DFT results

r2SCAN+rVV10 predicts that Ti2VMoSi8 (C222) has a volume of 13.4 Å³ per atom.

MACE-MPA-0 (machine-learned potential) gives Ga3BNP3 (Amm2) a volume of 16.0 Å³ per atom.

PET-MAD-S 1.6+D3(BJ) (machine-learned potential) predicts that BiSbS3 (Pnma) has a volume of 24.7 Å³ per atom.

Experiment gives CsYZnTe3 (Cmcm) a volume of 35.46 Å³/atom (153 K, diffraction). PET-MAD-S 1.6 (machine-learned potential) gives CsYZnTe3 (Cmcm) a volume of 36.6 Å³ per atom.